First-principles data

CsTe$_5$TiU in Pmma, under biaxial strain of +0.8% in the (001) plane; PBEsol; unit cell dimension a: 6.115 Å; lattice parameter b: 8.423 Å; unit cell dimension c: 10.04 Å; ρ$_{calc}$: 6.786 g/cc; average nearest-neighbour interatomic distance: 3.015 Å; minimum first-shell distance around Ti: 2.774 Å; vs measured: CsTe5TiU (Pmma): a = 6.13, b = 8.24, c = 10.363 Å (single crystal, 113 K, single-crystal X-ray diffraction, on the paper's own axes)